Simulation summary

With HSE06, we obtain for the strontium ruthenium oxide SrRuO3 in Imma a max. atomic spin moment ms of 1.447 μB. In experiments on SrRuO3 (Pnma), the ordered moment is 1.4 μB (for Ru, at a low temperature, by neutron diffraction, on a powder). With PBEsol, we obtain for Ni on the Ir site (NiIr) in calcium manganese iridium germanide CaMnIrGe2 in I-4m2 (11.1% Ni) a cell length a of 4.012 angstrom, a length of lattice vector c of 10.64 angstrom, an avg. dopant–NN distance (4 neighbors) of 2.360 angstrom and a relative change in mean atomic volume of -0.457 %. Calculations on Mo3TaS4Se4 in Pm with r2SCAN+SOC yield a mean density of states in a window of roughly ±0.4 eV centred on EF of 0.277 states/eV per atom. With r2SCAN, we obtain for the (111) facet of tantalum cobalt boride Ta2Co6B in Fm-3m (8.5 Å film) (remark: doubtful) a surface energy γ of 2.61 J/m².